First-principles data

- NaMg₂GaO₄ [I-42m, tetragonal]: PBEsol (remark: doubtful: it relaxed to a cell whose proportions differ from the given one's by over 8%) directional harmonic mean hole mass ⟨1/m_h*⟩⁻¹ 1.100 m0
- In₂Br₄ICl [Cm, monoclinic]: r2SCAN+rVV10 (remark: doubtful) directional harmonic mean hole mass ⟨1/m_h*⟩⁻¹ 2.272 m0
- HgAlSCl [P3m1, trigonal]: LDA directional harmonic mean hole mass ⟨1/m_h*⟩⁻¹ 0.481 m0, shear modulus (VRH average) 12.69 GPa, aggregate Young's modulus Y (VRH) 32.66 GPa, elastic modulus C11 68.77 GPa, elastic modulus C12 20.38 GPa
- KLiZrF6 [P312]: SCAN+rVV10 (remark: doubtful) directional harmonic mean hole mass ⟨1/m_h*⟩⁻¹ 6.642 m0
- InPO₄ [F-43m, cubic]: LDA (remark: doubtful) directional harmonic mean hole mass ⟨1/m_h*⟩⁻¹ 4.008 m0
- In2GaAl2As5 [I-4m2]: r2SCAN directional harmonic mean hole mass ⟨1/m_h*⟩⁻¹ 0.158 m0
- Mn₃V₂O₈ [P-1, triclinic]: vdW-DF-cx directional harmonic mean hole mass ⟨1/m_h*⟩⁻¹ 1.562 m0, largest local magnetic moment (spin contribution) 4.448 μ_B [observed: Mn3V2O8 (Cmce): ordered moment = 3.9 μB (for Mn, 3.04 K, neutron powder diffraction)]
- CsVOBr₃Cl [P1, triclinic]: r2SCAN+D3(BJ)-ATM (remark: doubtful) directional harmonic mean hole mass ⟨1/m_h*⟩⁻¹ 2.451 m0
- Ag₂Hg₂P₂Se₇S [P1, triclinic]: PBEsol directional harmonic mean hole mass ⟨1/m_h*⟩⁻¹ 0.768 m0, shear modulus (VRH average) 16.49 GPa, aggregate Young's modulus Y (VRH) 42.73 GPa, highest Gamma-point phonon wavenumber of the calculated cell 470.0 cm-1, enthalpy of mixing ΔH_mix from the Pc end members AgHgPS₄ and AgHgPSe₄ 2.744 meV atom⁻¹, Poisson's ratio (Voigt–Reuss–Hill average) 0.295
- CsRb₃N₆I₂ [P4, tetragonal]: rMS-RPBEl (remark: doubtful) directional harmonic mean hole mass ⟨1/m_h*⟩⁻¹ 4.502 m0
- Rb₂TlPO₄ [I-42m, tetragonal]: mBJ (remark: doubtful) directional harmonic mean hole mass ⟨1/m_h*⟩⁻¹ 4.180 m0
- LiAuAl₂S₄ [I-4, tetragonal]: r2SCAN directional harmonic mean hole mass ⟨1/m_h*⟩⁻¹ 1.506 m0
- SrCaAlTaO6 [F-43m]: r2SCAN (remark: doubtful) directional harmonic mean hole mass ⟨1/m_h*⟩⁻¹ 1.151 m0
- FrAgCu₂Se₂ [C2/m, monoclinic]: r2SCAN+D3(BJ) directional harmonic mean hole mass ⟨1/m_h*⟩⁻¹ 0.595 m0
- SnCdHgZnS₄ [Pm, monoclinic]: WC (remark: doubtful) directional harmonic mean hole mass ⟨1/m_h*⟩⁻¹ 1.403 m0
- Tl₂PdHgCl₆ [C2/m, monoclinic]: r2SCAN (remark: doubtful) directional harmonic mean hole mass ⟨1/m_h*⟩⁻¹ 2.047 m0